DFT results

theta-alumina, biaxially strained by -0.8% in the (001) plane by rigid-ion Morse (force field) => volume 8.8 Å³ per atom [measured: unstrained Al2O3 (C2/m): volume = 9.37 Å³/atom (diffraction)]
Sc₂GaAlN₄ [Pmm2] by PET-MAD-S 1.6 (machine-learned potential) => formation energy -1.48 eV per atom